First-principles data

In experiments on In (I4/mmm), the volume is 25.49 Å³/atom (diffraction). When bct indium is calculated with PET-MAD-S 1.6 (machine-learned potential), the V/N is 26.0 Å^3/atom.
We ran DFT-HSE06 on a sheet of Ti2Cl3Br3 [R3] (2 layers) and found that its max. atomic spin moment ms is 0.824 μB.